DFT results

Compound & Space group & System & Theory & Remark & Theoretical E_gap [eV] & expt. \\
\hline
rhombohedral Ge3Si2 & R3m & - & PW91 & - & 0.48 & Si0.4Ge0.6 (alloy, amorphous): optical gap 1.41 eV (film, hydrogenated alloy) \\
orthorhombic SnSi7 & Amm2 & - & LAK & - & 0.74 & - \\
monoclinic WMoTe4 & C2/m & ε_[010] = +0.75%, uniaxial & AM05 & - & 0.73 & - \\
ZrO2 & P42/nmc & -2.4% biaxial strain in the (001) plane & GW (G₀W₀@PBE) & - & 5.73 & unstrained ZrO2 (tetragonal, P42/nmc): band gap 5.8 eV \\
tetragonal LuBiAl2O6 & P4/mmm & pressure: 7.5 GPa & WC & - & 2.87 & - \\
monoclinic Cd4SSeTe2 & Pm & (001) biaxial strain, ε = +1.5% & PBEsol & - & 0.00 & - \\
monoclinic SnCrO5 & Pm & in the SnMoO5 lattice & PBE & doubtful: the gap is so narrow that the bands may be crossed or inverted & 0.10 & - \\
La2Ti2O7 & Cmc21 & +2.4% shear strain between [010] and [100] & HSE06 & - & 4.44 & unstrained La2Ti2O7 (P21): optical gap 4.0 eV \\
orthorhombic Au3Ag2In2Sn2 & Imm2 & (100) in-plane biaxial strain of -2.25%, no out-of-plane cell relaxation & TPSS & - & 0.00 & - \\
Ga2NP & Cm & +1.5% uniaxial strain along [001] & PBE+D3(BJ) & - & 0.00 & - \\
Hf3Zr2S10 & - & nanosheet, uniaxially strained by +1.5% along a shortest lattice vector, transverse dimensions unchanged & r2SCAN & - & 1.63 & - \\
α-CsPbCl3 & - & - & HSE06@PBE & - & 2.92 & - \\
hexagonal WMoS4 & P-6m2 & - & PBEsol0 & - & 2.06 & WMoS4 (alloy, P63/mmc): band gap 1.4 eV (photoluminescence at ambient conditions) \\
monoclinic SnSi3O8 & C2/m & (010) biaxial strain, ε = -2% & GLLB-SC & - & 6.24 & - \\
cubic HgAg3 & Pm-3m & - & PBE+SOC & - & 0.00 & - \\
MoSeTe & - & nanosheet & PBE & doubtful: the gap is so narrow that the bands may be crossed or inverted & 0.09 & - \\